When HfNiGeSi in Pm is calculated with DFT-PBE, the cell volume per atom is 15.8 Å3/atom.

We ran optB86b-vdW on Sn in Pm-3m (at 8 GPa) and found that its cell volume per atom is 25.5 Å3/atom. As measured, Sn (I41/amd) at ambient pressure has a volume of 27.05 Å³/atom (diffraction).

When Si3C in R3m (at 5 GPa) is calculated with Tersoff (force field), the cell volume per atom is 13.9 Å3/atom.

When wurtzite indium arsenide in P63mc is calculated with SevenNet-l3i5 (machine-learned potential), the cell volume per atom is 29.5 Å3/atom. When InAs (F-43m) is measured, the volume is 27.79 Å³/atom (diffraction).

We ran GFN1-xTB (tight binding) on ordered Ga0.75Al0.25P0.75As0.25 in Cm and found that its cell volume per atom is 22.4 Å3/atom.

When cadmium sulfide in P63mc is calculated with Stillinger-Weber (force field), the cell volume per atom is 24.8 Å3/atom. When CdS (F-43m) is measured, the volume is 24.81 Å³/atom (diffraction).

When Sr3Bi2O8 in R-3m is calculated with WC, the cell volume per atom is 16.9 Å3/atom.

When HfWO5 in I4mm (at a pressure of 4 GPa) is calculated with DFT (r2SCAN), the cell volume per atom is 18.6 Å3/atom.

We ran DFT-PBE on CdHgZnS3 in P3m1 (-1% isotropic strain within the (0001) plane) and found that its cell volume per atom is 24.0 Å3/atom.

When Ti2Si3C5 in P3m1 (at a pressure of 2 GPa) is calculated with DFT-PBE, the cell volume per atom is 11.5 Å3/atom.

We ran MACE-MPA-0 (machine-learned potential) on Cd2HgSeTe2 in I-4m2 and found that its cell volume per atom is 34.6 Å3/atom.

When RuNbO4 in Cmmm (+2.4% isotropic strain within the (001) plane) is calculated with MACE-MPA-0 (machine-learned potential), the cell volume per atom is 12.0 Å3/atom.

When ReMoS2Se2 in P3m1 is calculated with PBE+D3(BJ), the cell volume per atom is 18.2 Å3/atom.

When AlB2N3 in Amm2 (at a pressure of 4 GPa) is calculated with PBE+D3(BJ), the cell volume per atom is 9.9 Å3/atom.

When ordered Si0.5Ge0.5 in Cm (uniaxial [010] strain of -0.8%) is calculated with GFN1-xTB (tight binding), the cell volume per atom is 23.0 Å3/atom.

We ran DFT (r2SCAN) on Bi2RuFeO6 in R3 (uniaxial [0001] strain of -1.6%) and found that its cell volume per atom is 12.4 Å3/atom.

We ran PET-OMat-S (machine-learned potential) on ordered Ga0.75Al0.25N in P3m1 (-1.2% isotropic strain within the (10-10) plane) and found that its cell volume per atom is 11.3 Å3/atom.

When ordered Sn0.25Si0.75 in P-4m2 (+3% isotropic strain within the (001) plane) is calculated with GFN1-xTB (tight binding), the cell volume per atom is 24.7 Å3/atom.

When zinc silicon nitride in R3m is calculated with PBE+D3(BJ), the cell volume per atom is 10.6 Å3/atom.

When tin monoxide in Pmn21 is calculated with DFT (LDA), the cell volume per atom is 17.2 Å3/atom. Experimentally, SnO (P4/nmm) has a volume of 17.46 Å³/atom (diffraction).

We ran DFT-PBE on ordered RbTa0.5Nb0.5O3 in Pmm2 (at a pressure of 20 GPa) and found that its cell volume per atom is 12.3 Å3/atom.

We ran DFT-PBEsol on rutile-type iridium oxide and found that its cell volume per atom is 10.5 Å3/atom. Experimentally, it has a volume of 10.68 Å³/atom (diffraction).

We ran DFT (LDA) on SnCd3S4 in P4/mmm and found that its cell volume per atom is 20.1 Å3/atom.

We ran MACE-MPA-0 (machine-learned potential) on In6GeS in P-6m2 and found that its cell volume per atom is 31.0 Å3/atom.

When CdPbSSe in P3m1 is calculated with DFT (r2SCAN), the cell volume per atom is 32.1 Å3/atom.

When cubic aluminum arsenide (uniaxial [001] strain of +1.5%) is calculated with PBE+D3(BJ), the cell volume per atom is 22.9 Å3/atom. Measurements on unstrained AlAs (F-43m) find a volume of 22.67 Å³/atom (diffraction).

When Co2Ni3CuAl6 in Cm is calculated with DFT-PBE, the cell volume per atom is 12.1 Å3/atom.

We ran MEAM (force field) on MnFe3Ni12 in P4/mmm (+1.6% biaxial strain in the (001) plane) and found that its cell volume per atom is 11.4 Å3/atom.

When TiSiO4 in P2 is calculated with DFT-PBEsol, the cell volume per atom is 15.9 Å3/atom.

When ordered Sn0.25Si0.25Ge0.5 in Pm (-0.75% isotropic strain within the (100) plane) is calculated with DFT (r2SCAN), the cell volume per atom is 24.6 Å3/atom.

We ran PET-MAD-S 1.6 (machine-learned potential) on HfCrFe2 in P4/mmm and found that its cell volume per atom is 13.0 Å3/atom.

We ran DFT-PBEsol on Sr2ZrNbO6 in Pmm2 (at a pressure of 6 GPa) and found that its cell volume per atom is 13.1 Å3/atom.